Simulation summary

GGA-PBEsol run on Br3CsI3Mg2Rb in P-6m2 finished: mean atomic volume = 36.2 Å3/atom
LAK run on nickeline (nickel arsenide) in P63/mmc, v_{Ni}^{0}, periodic cell with 32 atoms finished: average DOS within approximately ±0.4 eV of the Fermi level = 0.467 states/eV per atom
PET-OMAD-S (machine-learned potential) run on Ga2AlPSb2 in P3m1, (11-20) surface, 4.2 Å film finished: γ_surf = 0.48 J/m^2
r²SCAN run on GeS3SeSn in P1, Cl_{S} (site 1 of 3), 1 out of 18 finished: energy of substitution = 0.16 eV
GGA-PBE run on B2 cesium iodide, v_{I}^{0}, periodic cell with 32 atoms finished: net μ_spin per cell = 0.961 μB, largest on-site spin moment = 0.007 μB
PET-OMat-S (machine-learned potential) run on ordered PtIn1.5Al0.5 in Cmmm, (0 1 0) surface, 6.3 Å thick finished: γ_surf = 0.93 J/m^2
revPBE run on ReSi4V in C2/m finished: calculated band gap = 0.00 eV
GGA-PBEsol run on AsGa6P2Sb3 in Pm, Ga_{P}^{0} (site 1 of 2), periodic cell with 24 atoms finished: average outward movement of the atoms coordinating the defect site = 0.022 Å, maximum displacement of a host atom from its unrelaxed position = 0.100 Å
GGA-PBE run on AsCdCo in P4/nmm, (1 0 0) surface, 6.0 Å thick finished: average DOS within approximately ±0.2 eV of the Fermi level = 0.826 states/eV per atom, largest on-site spin moment = 0.000 μB
PET-OMat-S (machine-learned potential) run on Al3Ga3N8Y2 in Pm finished: incompressibility = 147 GPa
GGA-PBEsol run on ordered Ta0.5Nb0.5Co2 in F-43m finished: average DOS within approximately ±0.4 eV of the Fermi level = 1.522 states/eV per atom, degree of spin polarisation around E_F = -5.57 %, largest on-site spin moment = 0.186 μB
GGA-PBEsol run on GdLi in Pm-3m (remark: doubtful) finished: average DOS within approximately ±0.2 eV of the Fermi level = 1.503 states/eV per atom, degree of spin polarisation around E_F = -25.56 %
PBE+D3(BJ) run on MoNbSe4 in P-6m2, Se_{Nb}^{0}, periodic cell with 24 atoms finished: average outward movement of the atoms coordinating the defect site = 0.113 Å, maximum displacement of a host atom from its unrelaxed position = 0.145 Å
GGA-PBEsol run on As3Ba2BiPd4 in I4mm finished: mean atomic volume = 22.8 Å3/atom
r²SCAN run on AlCTaTi in P63mc, (11-20) surface, 7.7 Å thick finished: average DOS within approximately ±0.2 eV of the Fermi level = 0.555 states/eV per atom
WC run on MgO3Zn2 in P3m1, La_{Mg} (site 1 of 2), 1 out of 6 finished: calculated largest E_g near the Fermi energy = 1.055 eV, calculated E_gap (HOMO-LUMO) = 0.000 eV; vs experimental value: MgO3Zn2 (alloy, P63mc): band gap = 3.99 eV (film, optical transmission)
rev-vdW-DF2 run on bcc Rb, K substituting for Rb, 1 in 32 (remark: doubtful: it includes the strain energy of another functional's geometry) finished: energy of substitution = 0.02 eV
r²SCAN run on cubic calcium titanate finished: mean atomic volume = 11.4 Å3/atom; vs experimental value: CaTiO3 (Pnma): volume = 11.18 Å³/atom (diffraction)
PBE+D3(BJ) run on SSeW in R3m, 2D sheet, 4 ML (remark: doubtful) finished: electron work function = 3.25 eV
GGA-PBE run on MoN2Zr in P-6m2, (11-20) surface, 4.5 Å thick finished: average DOS within approximately ±0.2 eV of the Fermi level = 0.585 states/eV per atom
HSE06@PBE run on low cristobalite (silica), F_{i}^{0}, periodic cell with 24 atoms finished: calculated largest E_g near the Fermi energy = 6.231 eV, calculated E_gap (HOMO-LUMO) = 1.252 eV, net μ_spin per cell = 1 μB, largest on-site spin moment = 0.177 μB; vs experimental value: undoped SiO2 (amorphous, fused silica): band gap = 8.9 eV
MEAM (force field) run on Ni2Pt in I4/mmm (remark: doubtful: it relaxed to a cell whose proportions differ from the given one's by over 8%) finished: mean atomic volume = 12.5 Å3/atom
LDA run on Cu2Ti in Cmcm, (0 0 1) surface, 10.9 Å thick finished: γ_surf = 2.00 J/m^2
EAM (force field) run on NiCu4 in C2/m, (100) surface, 10.7 Å film finished: γ_surf = 2.32 J/m^2
GGA-PBEsol run on Ru2RhCo2 in R3m finished: enthalpy of formation = 0.16 eV atom⁻¹
HSE06@PBE run on orthorhombic germanium selenide, 2D sheet, 1 layer thick finished: calculated band gap = 1.51 eV; vs experimental value: GeSe (Pnma): band gap = 1.26 eV (nanostructure, 4 layers, diffuse reflectance)
GGA-PBE run on Ag2Na in P6/mmm, Cd_{Ag}, 1 out of 18 finished: average DOS within approximately ±0.4 eV of the Fermi level = 0.263 states/eV per atom
r2SCAN+rVV10 run on NbS6W2 in Cm finished: average DOS within approximately ±0.2 eV of the Fermi level = 0.313 states/eV per atom
PET-OMAD-S (machine-learned potential) run on AlBInN7Sc4 in Cm (remark: doubtful: the cell and its end members may not have kept one structure) finished: excess enthalpy over a mechanical mixture of Cm Sc4InAl2N7 and Cm Sc4InB2N7 = 81.52 meV atom⁻¹
GGA-PBE run on trigonal Se in P3121, Sb substituting for Se, 1 in 27 (remark: doubtful) finished: calculated largest E_g near the Fermi energy = 0.202 eV; vs experimental value: undoped Se (P3121): band gap = 1.85 eV
LDA run on ordered Bi4Te1.5Se1.5 in C2/m finished: calculated band gap = 0.00 eV
GGA-PBE run on zinc germanium nitride in R3m, (11-20) surface, 8.0 Å thick (remark: doubtful: it includes the strain energy of another functional's geometry) finished: γ_surf = 1.11 J/m^2